Computed values

LDA predicts that SrCaPb [Pnma] (+1.2% shear strain between [010] and [001]) has an E(ε) − E(0) of 0.380 meV atom⁻¹ and a σ_shear of 0.306 GPa.
HSE06 gives V4Mn5O12 [C2/c] a maximum local spin moment of 4.233 Bohr magnetons.
r2SCAN gives CaCu2O3 [Pmmn] ((001) plane strained biaxially by -1%) a N(E) within ~0.4 eV of EF of 0.274 states/eV per atom, an E(ε) − E(0) of 1.431 meV atom⁻¹ and an average in-plane stress (tensile positive) of -1.954 GPa.
TM gives Hf2Ti2Cr3N7 [R3m] (pressure: 12 GPa) a net magnetization of 0.4 μB/atom.
rev-vdW-DF2 gives OsO4 [I-42m] (pressure: 4 GPa) (remark: doubtful: the result may have an error that comes from the set-up or the analysis) an effective mass of electrons of 1.55 mₑ.
HSE06+D3 predicts that C6H14N4O6 [P2_1/c] ((100) plane strained biaxially by +3%) has a volume per atom of 9 Å³/atom. Experimentally, unstrained C6H14N4O6 (P21/c) has a volume of 9.17 Å³/atom (100 K, diffraction).
LDA predicts that HfIrSb [P-42m] (remark: doubtful: it includes the strain energy of another functional's geometry) has an energy per atom referenced to the F-43m atomic arrangement of 269.1 meV atom⁻¹.
HSE06@PBE gives Mg2SiGeO6 [P1] (uniaxial strain ε = -1.5% along [001]) a calculated minimum direct energy gap of 2.461 eV.
LDA predicts that L12 Mn3Ge [Pm-3m] has a N(E) within ~0.2 eV of EF of 1.644 states/eV per atom, an avg. Fermi velocity vF of 1.309 10⁵ m/s, an electron spin polarization in an energy window around EF of -13.84 % and a maximum local spin moment of 2.094 Bohr magnetons. Experiment gives it an ordered moment of 0.87 μB (powder, for Mn, saturation magnetisation per Mn).
HSE06+D3(BJ) gives perovskite CsCaH3 [Pm-3m] a calculated minimum direct energy gap of 4.317 eV.
PET-OMat-S (machine-learned potential) predicts that Ge6Se5Te [C2/m] (pressure: 8 GPa) has a volume per atom of 21 Å³/atom.
r2SCAN-L predicts that hcp Li has a N(E) within ~0.2 eV of EF of 0.479 states/eV per atom, an avg. Fermi velocity vF of 7.977 10⁵ m/s and a structural energy difference ΔE relative to the bcc phase of -15.54 meV atom⁻¹.
HSE06 gives Ta3Zr2Fe2 [C2/m] ((001) plane strained biaxially by -2.4%) a calculated band gap of 0.0 eV.
SevenNet-0 (machine-learned potential) gives Ca2HfMoO6 [Fm-3m] (remark: without LO-TO splitting) an ω_max(Γ) of 856 cm-1.
EAM (force field) gives Ta4Pt3 [P6/mmm] an arithmetic mean of the Voigt and Reuss shear moduli of 48.93 GPa, a VRH Young's modulus of 134.8 GPa, an elastic stiffness coefficient c11 of 264.1 GPa, an elastic stiffness coefficient c12 of 148.7 GPa, an elastic stiffness coefficient c13 of 133.9 GPa and an elastic stiffness coefficient c33 of 284.5 GPa.
r2SCAN gives Y3Se2S2 [C2/m] an E_f of -2.2 eV atom⁻¹.
SevenNet-0 (machine-learned potential) predicts that Cu2SiSe4 [I-42m] ((110) plane strained biaxially by +0.8%) has a volume per atom of 23 Å³/atom.
PBEsol gives Na2O [R-3m] a density ρ of 2.071 g/cm³, an average distance from each atom to its closest neighbor of 2.326 Å, an a-axis length of 3.756 Å, a lattice parameter c of 24.40 Å and an average Na-site bond length (3 nearest neighbors) of 2.329 Å. When Na2O (Fm-3m) is measured, the density is 2.36 g/cm³.
r2SCAN+D3(BJ) gives Y3Cu3SeS5 [P31m] an effective mass of electrons of 0.85 mₑ.
PET-OMat-S (machine-learned potential) gives InGa4Sb5 [Imm2] a bulk modulus B0 of 41 GPa.
LAK gives Al5P4As [R-3m] a N(E) within ~0.2 eV of EF of 0.229 states/eV per atom.
optPBE-vdW predicts that La4ZnAg5 [Amm2] has a N(E) within ~0.2 eV of EF of 0.884 states/eV per atom.
HSE06 gives OsRuFe2P4 [Pm] a N(E) within ~0.2 eV of EF of 0.131 states/eV per atom, an electron spin polarization in an energy window around EF of -29.88 % and a maximum local spin moment of 1.167 Bohr magnetons.
PBEsol gives Zr2PdMn3Al2 [P3m1] (ferromagnetic) an E_f of -0.2 eV atom⁻¹.
GW (G0W0 from HSE06) predicts that ScPO4 [P6222] (on the lattice of AlPO4) has a calculated minimum direct energy gap of 8.279 eV.
PBEsol predicts that MnFePtNi9 [P4mm] ((001) plane strained biaxially by -3.6%) has a relative change in the (001) interplanar spacing of 4.048 %.
rev-vdW-DF2 gives Li2CaAsP [Fmm2] (I4mm atomic arrangement) a calculated band gap of 0.0 eV.
PBEsol predicts that Ca3Bi2 [R-3c] (on the lattice of Sr3Bi2) has a hole effective mass mh* harmonically averaged over directions of 0.180 mₑ.
EAM (force field) predicts that Ta3W2Mo3 [Imm2] ((010) plane strained biaxially by +1%) has an E(ε) − E(0) of 4.035 meV atom⁻¹ and an average in-plane stress (tensile positive) of 3.840 GPa.
LC-ωPBE gives HgZn2SeTe2 [P3m1] (lattice parameters set to PbZn2SeTe2 values) a calculated minimum direct energy gap of 4.144 eV.
PET-OMat-S (machine-learned potential) predicts that Al2Mo2AgCu3 [P4mm] has an E_f of 0.0 eV atom⁻¹.
r2SCAN predicts that Ir4Rh5Ni [P4/mmm] (uniaxial strain ε = -1.5% along [001]) has an average lateral strain of 0.478 %.